Formula	Symmetry	Method	Remark	Energy of formation [eV/atom]	expt.
Co6Zn3Si2Ge	Cmmm	HSE06	-	-0.02	-
Hg4SnS4Te	R3m	revTPSS	doubtful: it includes the strain energy of another functional's geometry	-0.08	-
SrCaRuH$_6$	No. 216	r2SCAN+D3(BJ)	-	-0.72	-
Hg$_3$STe$_2$	No. 44	BEEF-vdW	-	-0.03	-
Ba$_2$Mg$_2$Se$_3$S	No. 25	HSE06	-	-1.86	-
La2Ge2Te	R-3m	PBEsol	-	-1.12	-
V$_2$AgCu	No. 99	PET-MAD-S 1.6 (machine-learned potential)	-	0.19	-
HfZrSe10	Amm2	LDA	doubtful: it includes the strain energy of another functional's geometry	-0.69	-
FeNi$_2$Ge	No. 225	HSE06	-	-0.26	FeNi2Ge (alloy, Pm-3m): formation enthalpy -0.2674 eV/atom (high-temperature direct reaction calorimetry)
Sc2TaNbGe2	P-4m2	r²SCAN	-	-0.70	-
W$_5$Ru$_3$	No. 6	HSE06	doubtful: it includes the strain energy of another functional's geometry	0.16	-
AgAu$_5$Zn$_2$	No. 139	PBEsol	-	-0.13	-
RuPtZnAl	No. 216	revTPSS	-	-0.63	-
La$_2$SnSe$_4$	No. 12	PET-OMAD-S (machine-learned potential)	-	-1.40	-
nickel orthovanadate	No. 2	PBEsol	-	-1.58	-
TaTiSi$_4$	No. 38	TM	-	-0.59	-
Be$_3$Cd$_2$Zn$_2$S$_7$	No. 160	PBEsol	-	-0.80	-
Fe$_2$Pt$_3$Mn	No. 12	r2SCAN+rVV10	not the ground state	-0.42	-
Rb5NaO2Te	P4/mmm	r²SCAN	-	-1.13	-
MoSnSSe$_3$	No. 156	optB88-vdW	-	-0.29	-
Zn2SnO4	Imma	PBEsol	-	-1.44	-
Al5N2AsSb2	Cm	r²SCAN	-	-0.51	-
LaMo2B2N	I4/mmm	HSE06	doubtful: it includes the strain energy of another functional's geometry	-0.53	-
BaP3	P21/c	PBEsol	-	-0.71	-
MgScTiCSn	No. 47	LDA	-	-0.45	-
TiW	P4/nmm	HSE06	doubtful: it includes the strain energy of another functional's geometry	0.05	-
RbSrRhF$_6$	No. 149	PBEsol	-	-2.56	-
AsSb$_3$STe$_5$	No. 160	rVV10	-	-0.11	-
Cr$_3$SnGe$_2$	No. 191	vdW-DF-C09	doubtful: it includes the strain energy of another functional's geometry	0.13	-
Cs$_3$Rb$_3$H$_3$BrCl$_2$	No. 8	vdW-DF3-opt1	-	-1.19	-
Hf6ScInN2	Amm2	HSE06	-	-0.80	-
InAlGaP$_2$Sb	No. 8	PBEsol	-	-0.19	-